Calculated properties

HSE06 gives LiAgB2S4 (I-4) a computed E_gap of 3.04 eV.

mTASK predicts that SnAg2Cl6 (R-3, no. 148) has an electron band mass of 1.45 m₀.

BEEF-vdW gives Ta12Os3Ru (I4/mmm) (remark: doubtful: it includes the strain energy of another functional's geometry) a ΔHf of -0.28 eV atom⁻¹.

PBEsol predicts that GaScH4F2 (I4/mmm, no. 139) has a ΔHf of -1.09 eV atom⁻¹.

PBEsol gives beta-Ge3N4 (P63/m) (+2% biaxial strain in the (11-20) plane) a computed smallest valence-to-conduction band gap at the same k-point of 1.908 eV.

GW (G₀W₀@r2SCAN) gives Pb2ScO3F (P4/nmm) a computed smallest valence-to-conduction band gap at the same k-point of 2.975 eV.

SevenNet-0+D3(BJ) (machine-learned potential) gives lithium lutetium fluoride (P2/c, no. 13) a lowest optical phonon frequency at Γ (imaginary shown as negative) of 96.94 1/cm.

HSE06 predicts that strontium orthogermanate (Ama2, no. 40) has a computed smallest valence-to-conduction band gap at the same k-point of 4.940 eV.

PET-OMat-S+D3(BJ) (machine-learned potential) predicts that Se (C2/m) (at 8 GPa) (remark: doubtful) has an atomic volume of 20.4 Å3/atom. Experiment gives Se (P21/c) at ambient pressure a volume of 29.81 Å³/atom (299 K, diffraction).

HSE06 predicts that Na5HF4 (C2/m) has a computed smallest valence-to-conduction band gap at the same k-point of 6.753 eV.

r2SCAN-L predicts that Mg2Ti4CN (P-3m1) (on the lattice of Mg2Zr4CN) has a D(E) averaged from about 0.2 eV below to about 0.2 eV above EF of 0.895 states/eV per atom.

PBEsol predicts that Os4CaSb12 (Im-3, no. 204) (cell parameters taken from CaFe4Sb12) has a D(E) averaged from about 0.4 eV below to about 0.4 eV above EF of 0.627 states/eV per atom.

r2SCAN+rVV10 predicts that K4LiCuAsBi (Cm, no. 8) has a computed smallest valence-to-conduction band gap at the same k-point of 1.262 eV.

SevenNet-0 (machine-learned potential) gives BaScB2O6 (R-3) (-2% uniaxial strain along [1-100]) a strain energy of 1.530 meV/atom and a stress along the uniaxial loading direction (positive for tension) of -1.741 GPa.

rVV10 predicts that C7H7Cl2CuN7 (P-1) has a net spin moment of 0.04 μB per atom.

LDA gives NbTa2TiS8 (P2/m, no. 10) a D(E) averaged from about 0.4 eV below to about 0.4 eV above EF of 0.490 states/eV per atom.